Simulation summary

1. Ge$_2$S$_4$F in No. 3: r2SCAN+rVV10 computed smallest valence-to-conduction band separation at the same k-point 1.85 eV
2. NaNi$_4$O$_8$ in No. 12, double counting: following, bands: r2scan, kelvin: 600: r2SCAN+DMFT at 600 K, paramagnetic band gap of the paramagnetic state from DMFT 0.0 eV, m*/m$_{band}$ (DMFT) 1.39, Sommerfeld coefficient γ per formula unit from DMFT 26.6 mJ/(mol K²), maximum persistent local magnetic moment along one axis in the paramagnetic state (DMFT) 0.22 μB, maximum root-mean-square z component of the instantaneous local moment in DMFT 1.20 μB
3. BaNi$_2$HfO$_6$ in No. 1: r2SCAN+U maximum local magnetic moment 1.67 μB, μ_0M_s 0.00 T, energy advantage of parallel spin alignment over the best alternative arrangement -56 meV per magnetic atom
4. Ca$_4$TiO$_5$ in No. 166: r2SCAN+U formation energy from the elements -3.13 eV per atom
5. Zr$_3$CO$_4$ in No. 11: r2SCAN+rVV10 volume 12.0 Å³ per atom
6. Cu$_3$SF in No. 11: r2SCAN+rVV10 ρ 5.30 g/cm³, crystal binding energy relative to isolated atoms 3.81 eV per atom
7. CNCl in No. 59: r2SCAN+rVV10 K$_0$ 11 GPa
8. NiOs$_2$O$_6$ in No. 136: HSE06 computed energy gap 0.83 eV
9. CsCl-type HfOs: SCAN volume 16.7 Å³ per atom [experimental value: volume = 16.99 Å³/atom (diffraction)]
10. NaSbO$_3$ in No. 46, non-spin-polarized: r2SCAN computed smallest valence-to-conduction band separation at the same k-point 2.69 eV [experimental value: NaSbO3 (ilmenite, R-3): band gap = 3.6 eV]
11. Cs7Pb7O9(BO3) in R3: r2SCAN+rVV10 volume 25.7 Å³ per atom
12. Mg$_2$Pd$_2$InSb$_3$ in No. 186: r2SCAN+rVV10 ρ 6.79 g/cm³, crystal binding energy relative to isolated atoms 3.45 eV per atom, total density of states (TDOS) at E$_F$ 0.401 per eV per atom